{"formula": "pseudobrookite Ti2MgO5 (0 0 1) surface", "case": "15.0 Å film", "xc": "revTPSS", "electron affinity [eV]": 3.62}
{"formula": "orthorhombic SnGeN2 (0 1 0) surface", "sg": "No. 46", "case": "7.8 Å film", "xc": "DFT-PBE", "electron affinity [eV]": 3.46}
{"formula": "CdZnSSe", "sg": "P3m1", "case": "(11-20) surface, 6.1 Å film", "xc": "PBE0@PBE", "electron affinity [eV]": 3.23}
{"formula": "LiCa4GaAs4", "sg": "Cm", "case": "(010) surface, 8.5 Å film", "xc": "PBE+D3(BJ)", "electron affinity [eV]": 3.35}
{"formula": "monoclinic InSe", "sg": "C2/m", "case": "sheet, 2 layers", "xc": "PBE+D3(BJ)", "electron affinity [eV]": 3.96, "experiment": "InSe (layered, R3m): electron affinity 4.45 eV (few layers)"}
{"formula": "TiWO5", "sg": "Pmn21", "case": "(100) surface, 5.7 Å film", "xc": "DFT (LDA)", "electron affinity [eV]": 5.57}
{"formula": "trigonal GeSi3C3Sn (11-20) surface", "sg": "No. 156", "case": "3.4 Å film", "xc": "DFT-PBE", "electron affinity [eV]": 4.07}
{"formula": "InGaS3", "sg": "R3c", "case": "(11-20) surface, 9.5 Å film", "xc": "DFT-PBEsol", "electron affinity [eV]": 5.39}